First-principles data

At the MEAM (force field) level, the D023 titanium trialuminide (100) surface (9.7 Å thick) shows a surface formation energy of 1.5 J m⁻².
According to WC, a 2D sheet of AlBN2 has an electron affinity of 1.9 eV.
According to MACE-MPA-0 (machine-learned potential), neutral Ga on the In site (GaIn) in a sheet of InGaS2 (36-atom supercell, referenced to the pure elements) has a defect formation energy of -0.4 eV.
According to HSE06@PBE, a 2D sheet of γ-indium(II) selenide in R3m (thickness of 2 layers) has a calculated electronic band gap of 1.6 eV. As measured, InSe (gamma, layered, R3m) has an optical gap of 1.9 eV (few layers, 2 layers, photoluminescence).
According to PBE, a neutral Sr interstitial in Sr4PtAu3As4 in P63/mmc (24-atom cell, from the pure elements) (remark: doubtful) has a defect formation energy of 2.7 eV.
At the PBE level, thenardite-type disilver sulfate shows a V/N of 15 Å³/atom. As measured, Ag2SO4 (Fddd) has a volume of 13.40 Å³/atom (diffraction).
According to SCAN, niobium iron antimonide half-Heusler has a calculated width of the largest electronic gap close to EF of 0.769 eV and a calculated gap between the highest occupied and lowest unoccupied levels of 0.769 eV. Experiment gives NbFeSb (F-43m) a band gap of 0.51 eV (at an unstated temperature, from high-temperature transport measurements).
According to PBE, Si substituting for Ga (site 2 of 3) in InGa3O6 in Cm (8.33% Si) has a calculated width of the largest electronic gap close to EF of 1.618 eV and a calculated gap between the highest occupied and lowest unoccupied levels of 0.000 eV. In experiments on In0.5Ga1.5O3 (alloy, monoclinic beta-Ga2O3 type (dominant), C2/m), the band gap is 4.55 eV (film).